DFT results

K1 Te2 Y1 in R-3m was studied in PBEsol, where its E_form equals -1.4 eV atom⁻¹. Ge1 Mg2 O4 in Fd-3m (+0.75% biaxial strain parallel to (001)) was studied in r²SCAN, where its m_h* (harmonic average over directions) equals 0.960 m_0. Within PBEsol, As2 Mg3 in P-3m1 (lattice parameters set to Mg3Sb2 values) (remark: doubtful: the gap is so narrow that the bands may be crossed or inverted) is found to have a theoretical band gap of 0.0 eV. In experiments on unstrained As2 Mg3 (cubic, Ia-3), the band gap is 2.6 eV. C1 N1 Na1 O1 in R3m was studied in PBEsol, where its m_h* (harmonic average over directions) equals 2.445 m_0, its Hill-averaged shear modulus G_H equals 5.44 GPa, its Hill-averaged Young's modulus equals 15.31 GPa, its C11 equals 35.42 GPa and its C12 equals 12.52 GPa. layered LiCoO2 in R-3m was studied in GW (G0W0 from PBEsol), where its theoretical smallest direct gap equals 1.886 eV. Cu1 Ti1 in Pnma was studied in LDA, where its theoretical band gap equals 0.0 eV. Within LDA (VWN), NaCl-type KI (external pressure of 4 GPa) is found to have a theoretical smallest direct gap of 4.204 eV. Experiment gives KI (B1 (NaCl-type), Fm-3m) at ambient pressure a band gap of 6.2 eV. Within Stillinger-Weber (force field), Cd1 S2 Zn1 in P-4m2 is found to have a V/N of 22 Å³ per atom. Fe1 Nb1 Sb1 in F-43m was studied in r²SCAN, where its E_form equals -0.3 eV atom⁻¹. Within LDA, dhcp Ag is found to have an electronic density of states near the Fermi level (within about 0.2 eV) of 0.264 states/eV per atom and an average Fermi velocity of 13.77 10⁵ m/s. Within HSE06+D3(BJ), Al1 In2 N3 in P3m1 (lattice parameters set to Ga2AlN3 values) is found to have a theoretical band gap of 2.0 eV. Al1 In1 N1 Sb1 in R3m was studied in PBE, where its E_form equals 0.0 eV atom⁻¹. Within BLYP, MoPt2 in Immm is found to have an electronic density of states near the Fermi level (within about 0.2 eV) of 0.635 states/eV per atom and an average Fermi velocity of 5.232 10⁵ m/s. Within PBE, MgZnSSe in Pmm2 is found to have a V/N of 23 Å³ per atom. Within PBE, rock-salt YSe (+2% biaxial strain parallel to (001)) is found to have an electronic density of states near the Fermi level (within about 0.2 eV) of 0.534 states/eV per atom, an average Fermi velocity of 7.779 10⁵ m/s, an energy difference ΔE with respect to the unstrained lattice of 11.57 meV per atom, a mean in-plane stress σ_∥ (positive = tensile) of 3.704 GPa, an intraband plasma frequency ω_p (isotropic average) of 6.115 eV and a ħω_p,ab of 6.053 eV. Al1 Ga1 In1 N3 in P3m1 (-1.6% biaxial strain parallel to (0001)) was studied in PBEsol, where its B_0 equals 186 GPa. cubic BAs in F-43m (+3% biaxial strain in the (001) plane, other dimensions held) was studied in LDA, where its m_h* (harmonic average over directions) equals 0.226 m_0, its energy difference ΔE with respect to the unstrained lattice equals 25.01 meV per atom and its mean in-plane stress σ_∥ (positive = tensile) equals 9.476 GPa. Within AM05, Na1 Se2 Ti1 in R-3m is found to have a net magnetization of 0.1 μB per atom. Within vdW-DF2, K7LiS4 in P-43m (remark: doubtful: the cell and its end members may not have kept one structure) is found to have a ΔE_mix vs. Fm-3m Li2S and Fm-3m K2S of 67.32 meV per atom. Al1 In1 P2 in P3m1 (+0.8% biaxial strain parallel to (0001)) was studied in GLLB-SC, where its conduction-band effective mass equals 0.37 m_0. Within GFN1-xTB (tight binding), C1 Si1 in P3m1 (external pressure of 2.5 GPa) is found to have a V/N of 11 Å³ per atom. Measurements on C1 Si1 (R3m) at ambient pressure find a volume of 10.35 Å³/atom (diffraction). Within GLLB-SC, alpha-BeSO4 (-1.2% biaxial strain parallel to (001)) (remark: doubtful) is found to have a m_h* (harmonic average over directions) of 5.304 m_0. Within PBEsol, C1 N2 Nb1 Ti2 in I4mm (remark: without LO-TO splitting) is found to have an ω_max(Γ) of 672 cm⁻¹. hcp Lu (+2% biaxial strain parallel to (0001)) was studied in r²SCAN, where its electron-phonon resistivity at 300 K equals 47 μΩ-cm. In experiments on unstrained Lu (P63/mmc), the resistivity is 59 μΩ cm (298 K).